Task: estimate the PBE result for perovskite KMgF3 (Pm-3m).
Answer: Voigt–Reuss–Hill shear modulus 43.08 GPa, E_VRH 106.3 GPa, second-order elastic constant C11 122.5 GPa, second-order elastic constant C12 38.74 GPa and second-order elastic constant C44 43.89 GPa
In the lab, KMgF3 (Pm-3m) shows a shear modulus of 48.75 GPa (perovskite, single crystal, 293 K, Hill average of single-crystal constants, ultrasonic pulse), a C11 of 138 GPa, a C12 of 44.1 GPa (298 K, ultrasonic pulse superposition) and a C44 of 49.83 GPa.